Computed values

At the HISS level, cubic Pb₂AlNbO₆ (space group Fm-3m, #225) shows a mean atomic volume of 12 Å3/atom.
According to optB86b-vdW, tetragonal Li₃VO₄ (space group I-42m, #121) has a ΔH_f of -2.5 eV per atom.
At the DFT-HSE06 level, TiRh2Zn (space group Fm-3m) shows a density of electronic states g(E) within roughly 0.2 eV on either side of the Fermi level of 0.092 states/eV per atom.
At the DFT-PBEsol level, trigonal Na₃In₃SeS₅ (space group P31m, #157) (pressure: 0.5 GPa) shows a mean atomic volume of 21 Å3/atom.
At the WC level, Ta4CuAg2 (space group Cmmm) shows a density of electronic states g(E) within roughly 0.2 eV on either side of the Fermi level of 0.807 states/eV per atom.
According to DFT-PBEsol, double perovskite NaLa₂TaO₆ (under biaxial strain of -1.6% in the (010) plane) has an energy difference ΔE with respect to the unstrained lattice of 3.693 meV per atom and an average in-plane stress (σ_xx + σ_yy)/2 (tensile > 0) of -2.769 GPa.
According to MACE-MPA-0 (machine-learned potential), tetragonal Pb₂CdSSe₂ (space group I4mm, #107) has a mean atomic volume of 27 Å3/atom.
At the PBEsol+D3(BJ) level, monoclinic Li₃AlGa₂O₆ (space group C2/m, #12) (remark: doubtful: it includes the strain energy of another functional's geometry) shows a ΔH_f of -2.5 eV per atom.
According to LC-ωPBE, orthorhombic MgCd₃Te₄ (space group Amm2, #38) has a mean atomic volume of 33 Å3/atom.
According to DD-r²SCANH, monoclinic ScInTe₃ (space group P2₁/m, #11) has a calculated bandgap of 1.4 eV.
At the SevenNet-0+D3(BJ) (machine-learned potential) level, trigonal CdAl₂SnO₆ (space group P-3m1, #164) shows a minimum optical phonon frequency ω_min at the Γ point (imaginary modes negative) of 61.78 cm^-1.
According to DFT-r2SCAN, trigonal Bi₂O₂S (space group P-3m1, #164) (under biaxial strain of -1% in the (0001) plane) (remark: without LO-TO splitting) has a maximum zone-center phonon frequency (no LO-TO splitting) of 388 cm^-1.
According to PET-OMAD-S (machine-learned potential), trigonal SrScAu₂Ga₂ (space group P-3m1, #164) has a mean atomic volume of 21 Å3/atom.
At the mBEEF level, tetragonal Hf₃TiPd₂ (space group P4mm, #99) shows a density of electronic states g(E) within roughly 0.2 eV on either side of the Fermi level of 0.625 states/eV per atom.
At the DFT-r2SCAN level, anatase-type ZrO2 (space group I41/amd) (+1.2% biaxial strain in the (110) plane) (remark: without LO-TO splitting) shows a maximum zone-center phonon frequency (no LO-TO splitting) of 623 cm^-1. When unstrained ZrO2 (monoclinic, P21/c) is measured, the highest zone-centre phonon is 753 cm⁻¹ (powder, Raman spectroscopy).
At the DFT (LDA) level, tetragonal AuPd₂In (space group P4/mmm, #123) shows a density of electronic states g(E) within roughly 0.2 eV on either side of the Fermi level of 0.171 states/eV per atom and a ⟨v_F⟩ of 6.641 10⁵ m/s.
At the r²SCAN+D3(BJ) level, tetragonal Y₂GeMoO₈ (space group I-4, #82) shows a highest Γ-point phonon frequency of the simulation cell of 884.9 cm^-1.
According to DFT-r2SCAN, cubic AlGa₃Sb₄ (space group P-43m, #215) has a density of 5.177 g/cm3, a mean nearest-neighbour distance of 2.659 Å, a cell parameter a of 6.144 Å, a mean Ga–neighbor distance (4 nearest neighbors) of 2.658 Å and a mean Al–neighbor distance (4 nearest neighbors) of 2.667 Å.
At the DD-RSH-CAM level, InAl3Sb4 (space group P-43m) shows a calculated bandgap of 1.4 eV.
According to DFT-PBEsol, orthorhombic Zr₂TiGeO₈ (space group Imm2, #44) has a calculated minimum vertical band gap of 2.070 eV.
At the DFT-r2SCAN level, monoclinic LaGaSe₂ (space group P2₁/m, #11) shows a ΔH_f of -1.6 eV per atom.
According to DFT-PBEsol, orthorhombic ZrTiIr (space group Imma, #74) (remark: without LO-TO splitting) has a maximum zone-center phonon frequency (no LO-TO splitting) of 368 cm^-1.
According to DFT-PBEsol, triclinic CdAl₂SeTe₃ (space group P1, #1) has a conduction-band effective mass of 0.18 m_e.
According to SevenNet-0+D3(BJ) (machine-learned potential), rhombohedral La₃Au₃BiSbPH₃ (space group R3, #146) has a mean atomic volume of 20 Å3/atom.
At the PET-MAD-S 1.6+D3(BJ) (machine-learned potential) level, tetragonal MgCdAt₄ (space group I4₁/a, #88) shows a G_Hill of 4.88 GPa, a polycrystalline Young's modulus (Hill) of 13.10 GPa, a highest Γ-point phonon frequency of the simulation cell of 251.8 cm^-1, an enthalpy of mixing ΔH_mix from the P42/nmc end members MgAt₂ and CdAt₂ of 0.914 meV per atom and a VRH Poisson's ratio of 0.343.
At the BEEF-vdW level, monoclinic AgAlSTe (space group Cc, #9) shows a ΔH_f of -0.6 eV per atom.
At the DFT-HSE06 level, rhombohedral AlRhF₆ (space group R-3, #148) (ε_[1-100] = +1.5%, uniaxial) shows a calculated minimum vertical band gap of 4.342 eV.
At the BEEF-vdW level, tetragonal CaTl₂GeSe₄ (space group I-42m, #121) (lattice fixed to that of CaTl₂SiSe₄) shows a calculated minimum vertical band gap of 0.987 eV.
According to DD-RSH-CAM, SrZn2F6 (space group P-31m) (-1% uniaxial strain along [1-100]) has a calculated bandgap of 11.7 eV.
According to PET-MAD-S 1.6 (machine-learned potential), hexagonal ScCd₂ (space group P6/mmm, #191) has an elastic constant C44 of 25.28 GPa, a VRH Poisson's ratio of 0.279, a v_L (polycrystal) of 3.988 km/s, a speed of sound (shear waves, polycrystal) of 2.208 km/s and a Debye temperature Θ_D from the average sound velocity of 263.9 K.
According to r²SCAN+rVV10, Ti2S2SeTe (space group P3m1) has a ΔH_f of -1.3 eV per atom.
At the DFT-PBEsol level, monoclinic CO₂ (space group C2, #5) (under biaxial strain of -3% in the (001) plane) shows an ε_s of 5. In the lab, unstrained CO2 (Pa-3) shows a static permittivity of 2.12 (polycrystal, 96% dense, time-domain reflectometry).